PET-MAD-S 1.6+D3(BJ) (machine-learned potential) gives SnPtS₄ in C2/m, monoclinic a volume of 20.8 Å³ per atom. MACE-MPA-0 (machine-learned potential) gives Ni₂Cu₃Ag in Amm2, orthorhombic a volume of 12.6 Å³ per atom. DFT-PBE predicts that AgAuCd₂Sb₂ in P-4m2, tetragonal has a volume of 24.9 Å³ per atom. SevenNet-l3i5 (machine-learned potential) gives CSiO₄ in P321, trigonal a volume of 11.4 Å³ per atom. DFT-PBE predicts that Hf4CN3 in C2/m has a volume of 11.9 Å³ per atom. DFT-r2SCAN predicts that Ge₃SnSi₂N₈ in Pm, monoclinic has a volume of 12.3 Å³ per atom. BLYP+D3 gives CsRbMg2Br3I3 in P-6m2 a volume of 38.5 Å³ per atom. vdW-DF-cx predicts that SiGe₂N₄ in I-42d, tetragonal has a volume of 11.0 Å³ per atom. PET-OMAD-S (machine-learned potential) predicts that GeSi3 in Pmn21 has a volume of 20.6 Å³ per atom. Experimentally, MgTiO3 (R-3) has a volume of 10.26 Å³/atom (diffraction). DFT-PBEsol predicts that geikielite (magnesium titanium trioxide) in R-3, rhombohedral has a volume of 10.2 Å³ per atom. In the lab, HgTe (F-43m) shows a volume of 33.70 Å³/atom (diffraction). DFT-PBE predicts that coloradoite (mercury(II) telluride) has a volume of 36.7 Å³ per atom. SevenNet-l3i5 (machine-learned potential) predicts that AlBN₂ in Cm, monoclinic has a volume of 9.2 Å³ per atom. In experiments on GeO2 (P42/mnm), the volume is 9.22 Å³/atom (diffraction). DFT-r2SCAN gives beta-quartz germanium(IV) oxide a volume of 16.4 Å³ per atom. DFT-PBE predicts that Zn₂TeSe in P-4m2, tetragonal has a volume of 26.5 Å³ per atom. LDA+U gives Pb₂HfTiO₆ in I4/m, tetragonal a volume of 12.6 Å³ per atom. MACE-MPA-0 (machine-learned potential) predicts that Fe₃NiB₂ in Fmm2, orthorhombic has a volume of 9.0 Å³ per atom. In experiments on Li9Ge4 (Cmcm), the volume is 16.61 Å³/atom (diffraction). DFT-PBE predicts that Li₉Ge₄ in P6₃/mmc, hexagonal has a volume of 15.9 Å³ per atom. In the lab, SiC (F-43m) shows a volume of 10.35 Å³/atom (diffraction). DFT-PBE gives zinc blende carborundum a volume of 10.5 Å³ per atom. MACE-MPA-0 (machine-learned potential) gives ZrSi₂O₆ in C222, orthorhombic a volume of 17.5 Å³ per atom. DFT-r2SCAN predicts that Y₂Sc₃Al₃N₈ in Pmm2, orthorhombic has a volume of 11.2 Å³ per atom. SevenNet-0 (machine-learned potential) gives Mg₂CdHg₂S₂Te₃ in Cm, monoclinic a volume of 31.2 Å³ per atom. PET-OMat-S (machine-learned potential) gives Al₂AsP in Pmc2₁, orthorhombic a volume of 22.1 Å³ per atom. In the lab, CsO (Immm) shows a volume of 26.11 Å³/atom (diffraction). MACE-MPA-0 (machine-learned potential) predicts that CsO in Immm has a volume of 28.4 Å³ per atom. PET-OMAD-S (machine-learned potential) predicts that SnPb₂Si₃Ge₆ in Cm, monoclinic has a volume of 25.5 Å³ per atom.